Within DFT-PBEsol, tetragonal ordered GaAs0.875Sb0.125 [I-42m, #121] is found to have an average volume per atom of 23.4 Å³/atom.

rhombohedral Ge2S3H2 [R-3, #148] ((0001)-plane biaxial strain: +1.5%, cell clamped out of plane) was studied in r2SCAN+D3(BJ) (remark: doubtful: two programs disagree under rev-vdW-DF2), where its m_h* (harmonic average over directions) equals 5.101 m₀.

tetragonal CeRu2Si2 [I4/mmm, #139] was studied in LDA+U, where its near-Fermi-level density of states (DOS, window half-width ≈ 0.2 eV) equals 1.145 states/eV per atom and its max. atomic spin moment m_s equals 0.000 Bohr magnetons.

SrSnO3 [Imma] (+3.6% uniaxial strain along [010], other dimensions held) was studied in DD-PBE0, where its calculated VBM–CBM gap equals 3.49 eV. In the lab, SrSnO3 (Pnma) shows an optical gap of 3.88 eV (298 K, direct allowed transition, undoped, UV-visible absorption).

cubic ScAgZnAl [F-43m, #216] was studied in r2SCAN+rVV10, where its enthalpy of formation equals -0.35 eV/atom.

Within WC, MnAu2Ag6 [P-1] (-2% uniaxial strain along [100]) is found to have a near-Fermi-level density of states (DOS, window half-width ≈ 0.2 eV) of 0.358 states/eV per atom, a spin polarization near the Fermi level of -20.05 % and a max. atomic spin moment m_s of 4.009 Bohr magnetons.

triclinic C8H7ClO2Ru [P-1, #2] was studied in rVV10, where its average volume per atom equals 11.5 Å³/atom.

Within DFT-PBEsol, BaLa2Pt [R-3m] is found to have an elastic constant C13 of 10.56 GPa, an elastic constant C33 of 32.53 GPa, an elastic constant C44 of 6.60 GPa, a polycrystalline Poisson's ratio ν (Hill average) of 0.330, a polycrystalline P-wave velocity of 2.146 km/s and an isotropic aggregate V_S of 1.081 km/s.

rhombohedral Mg7S2Se2Te3 [R3m, #160] was studied in DFT-r2SCAN, where its volumetric mass density equals 3.270 g cm⁻³, its mean nearest-neighbor separation equals 2.576 angstrom, its cell length a equals 4.291 angstrom, its lattice constant c equals 74.06 angstrom and its average distance from the Mg site to its 4 nearest neighbors equals 2.638 angstrom.

WMoSSe3 [P21/m] (at 1.5 GPa) was studied in DFT (LDA), where its calculated smallest direct gap equals 1.197 eV.

Within PET-OMAD-S (machine-learned potential), orthorhombic MgZn2HgSe4 [Fmm2, #42] is found to have an energy relative to the I-4 ordering of 6.247 meV per atom.

Within DFT-PBEsol, monoclinic In5GaAs2Sb4 [Pm, #6] ([010] axis strained uniaxially by -0.5%) (remark: doubtful) is found to have a near-Fermi-level density of states (DOS, window half-width ≈ 0.4 eV) of 0.460 states/eV per atom.

triclinic SrCaPtCuAl4 [P1, #1] was studied in DFT-r2SCAN, where its near-Fermi-level density of states (DOS, window half-width ≈ 0.4 eV) equals 0.395 states/eV per atom and its energy relative to the Amm2 ordering equals 2.848 meV per atom.

Ca3SiO [Imma] (+2% uniaxial strain along [100]) was studied in WC, where its calculated VBM–CBM gap equals 0.00 eV. Experiment gives unstrained Ca3SiO (Imma) a band gap of 0.87 eV (powder, diffuse reflectance).

Cu2HgSnTe4 [I-42m] (+1.2% uniaxial strain along [001]) was studied in DFT-r2SCAN, where its cell length a equals 6.230 angstrom, its lattice constant c equals 12.52 angstrom, its volumetric mass density equals 6.540 g cm⁻³, its mean nearest-neighbor separation equals 2.646 angstrom, its shortest Sn nearest-neighbour distance equals 2.813 angstrom and its largest Sn–ligand distance in the first coordination shell equals 2.813 angstrom. As measured, unstrained Cu2HgSnTe4 (tetragonal, I-42m) has a = 6.191 Å and a density of 6.81 g/cm³ (calculated from lattice parameters, X-ray diffraction).

Cu2GeTe3 [Fdd2] was studied in PET-OMAD-S (machine-learned potential), where its enthalpy of formation equals -0.03 eV/atom. In experiments on Cu2GeTe3 (phase not stated), the formation enthalpy is -92 kJ/mol (298 K, EMF).

Within PBEsol+DMFT, tetragonal Mn4CoPtNi4 [P4/m, #83] ((001)-plane biaxial strain: +3%, cell clamped out of plane) (remark: not the ground state) is found to have a largest local d moment surviving at long times in the paramagnet of 3.562 Bohr magnetons and a largest instantaneous d-shell magnetic moment of 3.719 Bohr magnetons.

Within DD-r2SCANH, rhombohedral Mg2LaTaO6 [R-3, #148] is found to have a calculated smallest direct gap of 6.842 eV.

Within rVV10, Ge2H12B2N2 [P21/c] (at 2 GPa) is found to have a m_h* (harmonic average over directions) of 1.239 m₀.

C14 Laves phase TaCo2 (+1% (0001) biaxial strain) was studied in PET-OMat-S (machine-learned potential), where its average volume per atom equals 12.8 Å³/atom. In the lab, unstrained TaCo2 (Fd-3m) shows a volume of 12.59 Å³/atom (diffraction).

β-cristobalite SiO2 [I-42d, #122] was studied in DFT-HSE06, where its average volume per atom equals 15.5 Å³/atom. Experiment gives SiO2 (P3221) a volume of 12.54 Å³/atom (diffraction).

Within OFR2, rhombohedral CaLa2RhO6 [R-3, #148] is found to have a magnetic moment per atom of 0.10 μ_B/atom.

Within SevenNet-0 (machine-learned potential), tetragonal K2CN2 [I4/mmm, #139] is found to have an enthalpy of formation of -0.51 eV/atom.

Within SOGGA, hexagonal Ti5Pb3 [P63/mcm, #193] (at the lattice parameters of Ti5Sn3) is found to have a near-Fermi-level density of states (DOS, window half-width ≈ 0.4 eV) of 0.975 states/eV per atom.